GaBNAs [P-6m2, No. 187] by HSE06@PBE => computed band gap Eg 1.1 eV
GeBiSbTe4 [R3m], +2% biaxial strain in the (0001) plane by MACE-MPA-0 (machine-learned potential) => total energy per atom referenced to zero strain 3.108 meV atom⁻¹, average in-plane stress (tensile positive) 0.759 GPa
CuSi2 [I4/mcm] by PET-OMat-S (machine-learned potential) => minimum optical phonon frequency ω_min at the Γ point (imaginary modes negative) 39.33 1/cm
Ru3Rh [Pm-3m, No. 221], +1% (110) biaxial strain by PBEsol (remark: without LO-TO splitting) => ω_max(Γ) 188 1/cm
Ge5Si3 [P3m1, No. 156], -1.2% uniaxial deformation along [0001] by GFN1-xTB (tight binding) => total energy per atom referenced to zero strain 1.300 meV atom⁻¹, uniaxial stress σ (positive in tension) -1.484 GPa
Al4AsPSb2 [Pm, No. 6] by PBE => enthalpy of formation -0.3 eV per atom
YAlBN3 [P3m1, No. 156] by r2SCAN => hole effective mass mh* harmonically averaged over directions 1.104 m0
GeSi5N8 [Pm], -0.75% uniaxial strain along [001] by GFN1-xTB (tight binding) => average volume per atom 12 Å³ per atom
tetragonal barium titanium oxide [P4mm, No. 99], uniaxial strain ∥ [001]: -4.5%, transverse dimensions constant by GW (G0W0@LDA) => computed smallest direct gap 3.665 eV; vs experiment: unstrained BaTiO3 (tetragonal, P4mm): smallest direct gap 3.05 eV (single crystal, 298 K, from k^2 extrapolation, optical absorption edge)
BeSiCO [Amm2, No. 38] by HSE06@PBE => computed band gap Eg 1.8 eV
In3AlP4 [P-43m, No. 215], +2.4% (001) biaxial strain by SevenNet-0 (machine-learned potential) => average volume per atom 26 Å³ per atom
Al3PAsSb [Imm2, No. 44], in the unit cell of Ga3PAsSb by HSE06 => computed smallest direct gap 1.924 eV
NaNbWO6 [Imma] by r2SCAN => enthalpy of formation -2.5 eV per atom
RuH3 [R-3c] by revPBE => density of states N(E) averaged over approximately EF ± 0.4 eV 0.479 states/eV per atom, spin polarization near EF -14.28 %, largest on-site spin moment 0.336 μB
IrNiSi2 [Pmn21], +3% biaxial strain in the (001) plane by rSCAN => computed band gap Eg 0.0 eV
orthorhombic perovskite rubidium niobate by MACE-MPA-0 (machine-learned potential) => average volume per atom 15 Å³ per atom; vs experiment: volume 13.63 Å³/atom (300 K, diffraction)
BaSrZrSnO6 [P4_2/m, No. 84] by PBEsol => density 6.342 g/cm^3, avg. NN distance rNN 2.193 Å, lattice parameter a 5.795 Å, cell parameter along the c axis 8.279 Å, mean Sn-site bond distance (CN = 6) 2.064 Å
Mn4AuZn3 [P4/mmm], -0.5% uniaxial strain along [100] by PBE => average volume per atom 15 Å³ per atom
LiSbSe2 [P3m1, No. 156] by LDA => computed smallest direct gap 0.290 eV
L12 Fe3Pt [Pm-3m], +2.4% biaxial strain in the (001) plane by PBEsol => density of states N(E) averaged over approximately EF ± 0.2 eV 1.112 states/eV per atom, ⟨vF⟩ 3.135 10⁵ m/s, spin polarization near EF -50.47 %, largest on-site spin moment 2.658 μB, total energy per atom referenced to zero strain 3.425 meV atom⁻¹, average in-plane stress (tensile positive) 1.165 GPa; vs experiment: unstrained Fe3Pt (Pm-3m): ordered moment 2.7 μB (for Fe)
Na14Mn2O9 [P-3] by PBE+U => average volume per atom 15 Å³ per atom; vs experiment: volume 14.41 Å³/atom (diffraction)
CaSnO2 [P4mm, No. 99] by rVV10 => average volume per atom 18 Å³ per atom
Ba2SnRuO6 [P4/mmm] by SevenNet-l3i5 (machine-learned potential) => minimum optical phonon frequency ω_min at the Γ point (imaginary modes negative) -132.1 1/cm
titanium monosulphide [P-6m2, No. 187], -2% uniaxial deformation along [0001] by PBEsol (remark: doubtful) => density of states N(E) averaged over approximately EF ± 0.2 eV 0.210 states/eV per atom